TaAgO3 (R-3c) by PBEsol -> volume 12.0 Å³/atom [measured: TaAgO3 (R3c): volume = 12.10 Å³/atom (diffraction)]
alpha-Sn (Fd-3m) by PBEsol -> polycrystalline Poisson's ratio ν (Hill average) 0.284, empirically estimated Vickers hardness 3.187 GPa, polycrystalline longitudinal sound velocity 3.521 km/s, shear sound speed (polycrystalline) 1.934 km/s, Debye temperature derived from elastic moduli 196.3 K [measured: Debye temperature = 210 K (gray); Sn (I41/amd): longitudinal speed of sound = 3.32 km/s (293 K, isotropic solid), transverse speed of sound = 1.67 km/s (298 K); Sn (bct, I41/amd): Vickers hardness = 5 kgf/mm² (annealed); Sn (tetragonal, I41/amd): Poisson's ratio = 0.33 (298 K)]
TiHfPb2O6 (R3m) by PBEsol -> reciprocal of the direction-averaged inverse hole effective mass 0.616 m₀, isotropic shear modulus μ (Hill approximation) 37.36 GPa, VRH-averaged elastic modulus E 102.9 GPa, ΔE relative to Amm2 -3.10 meV atom⁻¹
Al4Cu2NiRu (Pmmm) by PBEsol -> density 6.466 g/cm^3, average nearest-neighbor distance 2.526 angstrom, length of lattice vector a 3.014 angstrom, lattice parameter b 5.791 angstrom, cell length c 5.808 angstrom, average distance from the Ru site to its 14 nearest neighbors 2.709 angstrom
Hg2Pt (P4/mmm), -1.5% uniaxial strain along [110] by r2SCAN -> minimum optical phonon frequency ω_min at the Γ point (imaginary modes negative) 50.15 cm-1
TiFe3Cs2F12 (C2/m) by PBE+U -> E_form -3.07 eV per atom
GeSe, sheet, +1% biaxial strain in its plane by PBEsol -> E(ε) − E(0) 1.361 meV atom⁻¹, avg. in-plane σ2D (tension > 0) 0.673 N/m
graphite (C) (P63/mmc), -2.4% biaxial strain in the (0001) plane, other dimensions held by rev-vdW-DF2 -> E(ε) − E(0) 42.00 meV atom⁻¹, direction-averaged in-plane stress σip (positive for tension) -33.65 GPa
CuSnO2, sheet, +1.6% uniaxial strain in its plane, at right angles to a shortest lattice vector by optB86b-vdW (remark: doubtful) -> average DOS within approximately ±0.2 eV of the Fermi level 0.272 states/eV per atom
ScAlN2 (P3m1) by PBEsol -> volume 12.3 Å³/atom
ZrSnS4 (P2/m), +1% uniaxial strain along [001] by PBE+D3(BJ) -> volume 22.4 Å³/atom
NbW2Mo3 (C2/m), +1.6% biaxial strain in the (010) plane by PBEsol -> volume 16.1 Å³/atom